Computed values

Crystal	Symmetry	System	Method	Result	experiment
hexagonal-diamond Ge	No. 194	applied [1-100]–[0001] shear of +3%	Tersoff (force field)	lowest Γ-point phonon frequency excluding acoustic modes (imaginary reported as negative) 109.3 cm-1	-
MgO3Sn	No. 155	-	MACE-MPA-0+D3(BJ) (machine-learned potential)	lowest Γ-point phonon frequency excluding acoustic modes (imaginary reported as negative) 189.6 cm-1	-
rhombohedral Bi2Se3	-	+3% biaxial strain parallel to (0001)	LDA	lowest Γ-point phonon frequency excluding acoustic modes (imaginary reported as negative) 44.88 cm-1	-
MgSiAs2	R-3m	+1% biaxial strain in the (0001) plane	PBEsol	lowest Γ-point phonon frequency excluding acoustic modes (imaginary reported as negative) 116.7 cm-1	-
cubic perovskite PbMoO3	Pm-3m	at 6 GPa	PBE	lowest Γ-point phonon frequency excluding acoustic modes (imaginary reported as negative) 74.28 cm-1	-
Al2Co	No. 139	-	EAM (force field)	lowest Γ-point phonon frequency excluding acoustic modes (imaginary reported as negative) 192.3 cm-1	-
Ta2Nb3P5	Immm	-	MACE-MPA-0 (machine-learned potential)	lowest Γ-point phonon frequency excluding acoustic modes (imaginary reported as negative) -85.61 cm-1	-
wurtzite MgTe	-	-0.75% biaxial strain parallel to (0001)	PBE	lowest Γ-point phonon frequency excluding acoustic modes (imaginary reported as negative) 38.69 cm-1	-
BrIRb2	No. 123	using the Cs2BrI cell parameters	PBEsol	lowest Γ-point phonon frequency excluding acoustic modes (imaginary reported as negative) 20.93 cm-1; mean clamped-ion dielectric constant 2.518	-
GeSi7	P-4m2	-	GFN1-xTB (tight binding)	lowest Γ-point phonon frequency excluding acoustic modes (imaginary reported as negative) 88.68 cm-1	-
C2Ge2Si3Sn	No. 6	-	PET-MAD-S 1.6 (machine-learned potential)	lowest Γ-point phonon frequency excluding acoustic modes (imaginary reported as negative) 67.52 cm-1	-
BiNaO6Ti2	No. 146	-0.8% strain applied along the [0001] axis	PBEsol	lowest Γ-point phonon frequency excluding acoustic modes (imaginary reported as negative) 100.9 cm-1; mean clamped-ion dielectric constant 6.740; polarization-averaged long-wavelength refractive index 2.596; refractive index difference n_e − n_o -0.210	Na0.5Bi0.5TiO3 (alloy, R3c): refractive index = 2.346 (film, at 2066 nm, ellipsometry)
NbPO5	P4/nmm	-3% biaxial strain in the (001) plane, other dimensions held	PBE	lowest Γ-point phonon frequency excluding acoustic modes (imaginary reported as negative) -109.8 cm-1	-
rock-salt NTi	-	-4.5% (001) biaxial strain, out-of-plane dimension fixed	LDA	lowest Γ-point phonon frequency excluding acoustic modes (imaginary reported as negative) 543.3 cm-1	-
AgCdMg2	No. 225	at 4 gigapascals	PBEsol	lowest Γ-point phonon frequency excluding acoustic modes (imaginary reported as negative) 92.45 cm-1	-
Al4InN5	No. 166	-	MACE-MPA-0 (machine-learned potential)	lowest Γ-point phonon frequency excluding acoustic modes (imaginary reported as negative) 109.7 cm-1	-
GaInSSe	No. 187	at 4 gigapascals	PBE+D3(BJ)	lowest Γ-point phonon frequency excluding acoustic modes (imaginary reported as negative) 31.54 cm-1	-
Ni3Sb4Zr3	No. 220	-	PBEsol	lowest Γ-point phonon frequency excluding acoustic modes (imaginary reported as negative) 91.16 cm-1	-
HgCdSeTe	P3m1	-	Stillinger-Weber (force field)	lowest Γ-point phonon frequency excluding acoustic modes (imaginary reported as negative) 52.10 cm-1	-
MoReS4	-	atomically thin sheet, in-plane ε_xx = ε_yy = +1.6%	PBE	lowest Γ-point phonon frequency excluding acoustic modes (imaginary reported as negative) 121.6 cm-1	-
AlAs3Ga2	No. 44	+0.8% strain applied along the [010] axis	PBEsol	lowest Γ-point phonon frequency excluding acoustic modes (imaginary reported as negative) 74.61 cm-1	-
PbSnTe2	R-3m	-	MACE-MPA-0 (machine-learned potential)	lowest Γ-point phonon frequency excluding acoustic modes (imaginary reported as negative) 25.60 cm-1	-
WSe2	-	sheet, +4% biaxial strain in its plane	PBEsol	lowest Γ-point phonon frequency excluding acoustic modes (imaginary reported as negative) 168.4 cm-1	-
Se2Ti	-	atomically thin sheet, using the SnSe2 cell parameters	LDA	lowest Γ-point phonon frequency excluding acoustic modes (imaginary reported as negative) -72.29 cm-1	-
Co3Fe4Ni	No. 123	-	MEAM (force field)	lowest Γ-point phonon frequency excluding acoustic modes (imaginary reported as negative) 116.4 cm-1	-
hcp Sc	P63/mmc	+2.25% biaxial strain in the (10-10) plane, other dimensions held	r2SCAN	lowest Γ-point phonon frequency excluding acoustic modes (imaginary reported as negative) 122.9 cm-1	-
CuCo2	P-3m1	-	EAM (force field)	lowest Γ-point phonon frequency excluding acoustic modes (imaginary reported as negative) 102.8 cm-1	-
BrCaCl	No. 10	-1.2% biaxial strain parallel to (001)	PBEsol	lowest Γ-point phonon frequency excluding acoustic modes (imaginary reported as negative) 31.27 cm-1; mean clamped-ion dielectric constant 3.096; polarization-averaged long-wavelength refractive index 1.760	-
HfRe2	P63/mmc	-	r2SCAN	lowest Γ-point phonon frequency excluding acoustic modes (imaginary reported as negative) 73.54 cm-1	-
BiGaLi2O4	No. 164	-	MACE-MPA-0 (machine-learned potential)	lowest Γ-point phonon frequency excluding acoustic modes (imaginary reported as negative) -146.1 cm-1	-
BeCl2	No. 164	-	PBE+D3(BJ)	lowest Γ-point phonon frequency excluding acoustic modes (imaginary reported as negative) 129.8 cm-1; mean clamped-ion dielectric constant 3.568	-
hexagonal CW	No. 187	applied [1-100]–[11-20] shear of +1.2%	PBEsol	lowest Γ-point phonon frequency excluding acoustic modes (imaginary reported as negative) 591.0 cm-1	-